Calculated properties

Crystal; Space group; Case; Functional; Remark; Result; observed
HfTeSe; C2/m; at 4 GPa; r2SCAN+D3(BJ); -; "longest Te bond length in the first coordination shell 2.852 Å; ΔV/V -9.876 %"; -
orthorhombic Ag2SiSTe2; Cmc2_1, No. 36; -; MS2; -; calculated lowest direct bandgap 1.194 eV; -
LuCu4In; F-43m; -; DFT-PBEsol; without LO-TO splitting; highest optical phonon frequency at Γ 290 1/cm; -
cubic Sc4NiMg3; Im-3m, No. 229; -; DFT-PBEsol; -; "mean density of states in a window of roughly ±0.4 eV centred on E_F 0.919 states/eV per atom; G_Hill 34.27 GPa; VRH Young's modulus 86.87 GPa; max. Γ phonon freq. (computed cell) 308.0 1/cm; Hill-averaged Poisson ratio 0.268; polycrystalline longitudinal sound velocity 5.827 km/s"; -
tetragonal HgMgS2; I-42d, No. 122; -; PET-OMat-S (machine-learned potential); -; "minimum optical phonon frequency ω_min at the Γ point (imaginary modes negative) 36.83 1/cm; average lattice thermal conductivity at 300 K 1.218 W/(m·K); 300 K lattice thermal conductivity (LTC) transverse to the c axis 1.210 W/(m·K); lattice contribution to the c-axis thermal conductivity at 300 K 1.235 W/(m·K); isotopically pure lattice thermal conductivity κ_pure at 300 K, averaged over x, y and z 1.238 W/(m·K)"; -
cubic BAs; F-43m; +2.25% shear strain between [110] and [001]; DFT-HSE06; -; calculated lowest direct bandgap 3.829 eV; unstrained BAs (zinc blende, F-43m): smallest direct gap = 4.12 eV (300 K, spectroscopic ellipsometry)
YP2; P6/mmm; -; r2SCAN-L; -; "mean density of states in a window of roughly ±0.2 eV centred on E_F 0.361 states/eV per atom; mean Fermi velocity ⟨v_F⟩ 9.581 10⁵ m/s"; -
IrIn2; I4/mcm; -; PET-OMat-S (machine-learned potential); -; "stiffness matrix element C44 39.10 GPa; Hill-averaged Poisson ratio 0.296; polycrystalline longitudinal sound velocity 3.570 km/s; transverse elastic wave velocity in the polycrystal 1.920 km/s; Debye temperature from elastic constants 231.7 K"; -
orthorhombic CGe2Si2; Imm2, No. 44; -; DFT-r2SCAN; -; mean atomic volume 16.8 A^3/atom; -
tetragonal PdLiH; P4/mmm, No. 123; -; DFT-r2SCAN; -; c-axis resistivity–mean free path product 14.57 10⁻¹⁶ Ω m²; -
C15 Cr2Ta; -; (111) plane strained biaxially by +2.25%; LDA+SOC; -; "mean density of states in a window of roughly ±0.2 eV centred on E_F 1.041 states/eV per atom; E(ε) − E(0) 12.80 meV per atom; average in-plane normal stress (+ tensile, − compressive) 7.128 GPa"; -
Ga5P3As2; I-4m2; -; DFT-PBEsol; -; "stiffness matrix element C33 124.0 GPa; stiffness matrix element C44 62.25 GPa; Hill-averaged Poisson ratio 0.242; empirically predicted hardness H_V 7.399 GPa; polycrystalline longitudinal sound velocity 5.557 km/s; transverse elastic wave velocity in the polycrystal 3.243 km/s"; -